Li₈SnO₆ (space group R3̄) by DFT-HSE06 → calculated band gap 5.99 eV
Au₂SO₄ (space group I4₁/a) by G0W0 with spin-orbit coupling → calculated band gap 3.64 eV
ScIr₂P₂ (space group P3̄m1) by DFT-r2SCAN → calculated band gap 0.00 eV
GaAsCl (space group P-3m1) by DD-r2SCANH with spin-orbit coupling → calculated band gap 1.44 eV
Li3AlN2 (space group I-42d) by DFT-HSE06 → calculated band gap 4.01 eV [expt.: Li3AlN2 (Ia-3): band gap = 4.4 eV (direct)]
Ba2WO5 (space group P4mm) by DD-r2SCANH with spin-orbit coupling → calculated band gap 5.72 eV [expt.: Ba2WO5 (Pnma): band gap = 3.9 eV (powder, UV-vis diffuse reflectance)]
wurtzite-stannite Cu₂HgGeS₄ by DFT-HSE06 → calculated band gap 1.19 eV [expt.: band gap = 1.6 eV (high-temperature orthorhombic)]
CuBeF₄ (space group P2₁/c) by DFT-HSE06 → calculated band gap 5.02 eV
CsLaCdTe₃ (space group Cmcm) by DFT-HSE06 → calculated band gap 2.46 eV
RbInMo₂O₈ (space group P3̄) by DD-r2SCANH with spin-orbit coupling → calculated band gap 7.24 eV
Li2GeI4 (space group P-3m1) by DFT-HSE06 → calculated band gap 2.64 eV
InAl3As4 (space group I-42m) by DFT-HSE06 → calculated band gap 2.14 eV
Ti2O3 (space group Cmcm) by r2SCAN+rVV10 → calculated band gap 0.00 eV [expt.: Ti2O3 (R-3c): band gap = 0.1 eV]
CsRb(N₃)₂ (space group P4/mbm) by DFT-r2SCAN → calculated band gap 4.49 eV
LiNbS₂ (space group R3m) by DFT-HSE06 → calculated band gap 1.22 eV
Mg₂Cd (space group I4/mmm) by DFT-PBEsol → calculated band gap 0.00 eV